Computed values

At the DFT-PBE level, VWSe2Te2 (P3m1) (remark: doubtful: it includes the strain energy of another functional's geometry) shows a ΔH$_f$ of -0.4 eV/atom. At the DFT-PBEsol level, Ba2CuTe3 (P-6) (at 4 GPa) shows a ΔV/V$_0$ of -13.56 %. According to SevenNet-l3i5 (machine-learned potential), MnS$_2$ (Pnnm) has a volume of 14 Å³ per atom. When MnS2 (Pa-3) is measured, the volume is 18.76 Å³/atom (diffraction). According to DFT-PBEsol, PtPdSi2 (Pmc21) has a volume of 15 Å³ per atom. At the DFT-PBE level, Co2NiSi6 (I4/mmm) (remark: without LO-TO splitting) shows an ω$_{max}$(Γ) of 398 cm-1. According to DFT-PBE, CaZn$_2$Sb$_2$ (P-3m1) (at 2 GPa) has an a of 4.440 Å, a length of lattice vector c of 7.349 Å, a theoretical density of 5.484 g/cc, a mean nearest-neighbour (NN) spacing of 2.790 Å, a min. Zn–1NN distance of 2.694 Å and a longest Zn bond length in the first coordination shell of 2.781 Å. As measured, CaZn2Sb2 (P-3m1) at ambient pressure has a = 4.441, c = 7.464 Å (diffraction). At the DFT-PBE level, ordered Ga$_{0.5}$Al$_{0.5}$Sb (Ima2) shows a volume of 30 Å³ per atom. According to DFT-PBEsol, NbVO$_4$ (Cmmm) (+1.5% biaxial strain in the (001) plane) (remark: not the ground state) has an a of 6.649 Å, a unit-cell edge length b of 6.736 Å, a length of lattice vector c of 2.917 Å, a theoretical density of 5.284 g/cc, a mean nearest-neighbour (NN) spacing of 1.975 Å and a min. O–1NN distance of 1.958 Å. At the PBE+D3(BJ) level, ordered Ge$_{2.5}$Si$_{0.5}$N$_4$ (F-43m) (+1.5% uniaxial strain along [111]) shows a m$_e$* of 0.37 m₀. At the DFT-PBE level, ZrNbN$_2$ (P-6m2) (+1.5% uniaxial strain along [11-20]) (remark: without LO-TO splitting) shows an ω$_{max}$(Γ) of 623 cm-1. According to DFT-r2SCAN, La$_2$ScAlO$_6$ (P4/mmm) (at 3 GPa) has a m$_e$* of 0.58 m₀. At the revPBE level, wurtzite MgTe (+1% biaxial strain in the (0001) plane, other dimensions held) shows a m$_e$* of 0.18 m₀. At the DFT-PBEsol level, In$_2$GaAs$_3$ (I-4m2) shows a compression modulus of 59 GPa. According to DFT-r2SCAN, CSi$_{11}$ (C222) has a volume of 14 Å³ per atom. At the DFT-r2SCAN level, Co4GeSi3 (P21) shows a min. Co–1NN distance of 2.261 Å and a longest Co bond length in the first coordination shell of 2.419 Å. At the SevenNet-l3i5 (machine-learned potential) level, Fe$_3$Ni$_3$AlSb (Amm2) (-1.5% biaxial strain in the (001) plane) shows a strain-induced change in total energy of 3.548 meV/atom and an average in-plane normal stress (+ tensile, − compressive) of -3.082 GPa.